Calculated properties

We ran DFT (PBE) on ordered MgGa0.5Al1.5O4 (#12) ((100) biaxial strain, ε = -1.6%) (remark: doubtful) and found that its harmonic average of the effective mass of holes over crystal directions is 1.666 mₑ.
We ran HSE06@PBE on ordered Ge1.5Si1.5N4 (#174) ((0001) biaxial strain, ε = +1.5%) and found that its theoretical energy gap is 4.1 eV.
When ScInAl2O6 (#146) is calculated with SevenNet-0 (machine-learned potential), the elastic stiffness coefficient c44 is 80.57 GPa, the ν (Hill average) is 0.284, the aggregate compressional wave velocity VP is 7.573 km s⁻¹, the polycrystalline transverse sound velocity is 4.161 km s⁻¹ and the ΘD (elastic) is 634.4 K.
We ran SevenNet-0 (machine-learned potential) on ScMnNi2P2 (Pmn21) (remark: without LO-TO splitting) and found that its maximum zone-center phonon frequency (no LO-TO splitting) is 357 1/cm.
When Mg5Hg (#10) is calculated with PET-OMat-S (machine-learned potential), the volume is 22 A^3/atom.
We ran PET-OMAD-S (machine-learned potential) on CuZr2 (#139) and found that its minimum optical phonon frequency ω_min at the Γ point (imaginary modes negative) is 123.6 1/cm.
When B6N5As (#8) is calculated with HSE06 hybrid DFT, the theoretical energy gap is 1.4 eV.
When ZrSi7C8 (#156) is calculated with PET-OMat-S (machine-learned potential), the formation energy is -0.2 eV atom⁻¹.
When ZrGeO4 (I41/a) (+0.75% uniaxial strain along [001]) is calculated with SevenNet-l3i5 (machine-learned potential), the volume is 11 A^3/atom. Experiment gives unstrained ZrGeO4 (I41/a) a volume of 10.41 Å³/atom (diffraction).
We ran DFT (PBE) on ordered Cd0.5Hg0.5S (#115) and found that its minimum optical phonon frequency ω_min at the Γ point (imaginary modes negative) is 33.04 1/cm.
We ran RPBE on Pd3AuBiSn (P3m1) and found that its formation energy is -0.3 eV atom⁻¹.
We ran r2SCAN meta-GGA on ordered Sc0.8In0.2N (#87) ((001) biaxial strain, ε = +1%) and found that its out-of-plane strain ε⊥ for the (001) orientation is -0.643 %.
We ran DFT-LDA on Hf2Ti3CN4 (#12) and found that its theoretical energy gap is 0.0 eV.
When zinc-blende GaP (F-43m) (+1% biaxial strain in the (110) plane) is calculated with PET-OMAD-S (machine-learned potential), the volume is 20 A^3/atom. As measured, unstrained GaP (F-43m) has a volume of 20.24 Å³/atom (diffraction).
We ran DFT-LDA on W2SnMoSe4Te4 (Cm) (+2% biaxial strain in the (100) plane) and found that its theoretical energy gap is 0.0 eV.
When Ge2ZrSiO6 (Pmm2) is calculated with DFT (PBEsol), the theoretical energy gap is 1.6 eV.